DFT results

SCAN+rVV10 predicts that Al2In3P4Sb (R3m) has a volume per atom of 24.8 A^3/atom.

MEAM (force field) predicts that the Mn-Ni compound MnNi4 (Immm) has a volume per atom of 11.2 A^3/atom.

DFT (PBEsol) predicts that the W-Cu compound WCu3 (Pmm2) has a volume per atom of 12.6 A^3/atom.

PET-OMAD-S (machine-learned potential) predicts that Mo2W5 (R-3m) has a volume per atom of 15.6 A^3/atom.

vdW-DF2 gives CdZr2N (R3m) a volume per atom of 18.8 A^3/atom.

PET-OMat-S (machine-learned potential) predicts that Ta2RhRu (P4/mmm) has a volume per atom of 16.0 A^3/atom.

r2SCAN meta-GGA predicts that the Ti-Cu-Al compound Ti3CuAl2 (P3m1) has a volume per atom of 15.9 A^3/atom.

SCAN+rVV10 gives the Li-Zr-Ru-Bi compound LiZrRuBi (F-43m) a volume per atom of 17.1 A^3/atom.

r²SCAN+rVV10 predicts that the zirconium manganese cobalt germanide ZrMnCoGe (F-43m) (under biaxial strain of -3% in the (001) plane) has a volume per atom of 12.9 A^3/atom.

PET-OMat-S (machine-learned potential) gives cobalt(II) sulfide (F-43m) a volume per atom of 15.3 A^3/atom. As measured, CoS (P63/mmc) has a volume of 12.66 Å³/atom (diffraction).

PET-OMAD-S (machine-learned potential) predicts that the beryllium cadmium zinc sulfide Be3CdZn3S7 (R3m) has a volume per atom of 17.7 A^3/atom.

r2SCAN meta-GGA gives HgMoO4 (C2/c) a volume per atom of 13.8 A^3/atom. Experiment gives it a volume of 13.58 Å³/atom (diffraction).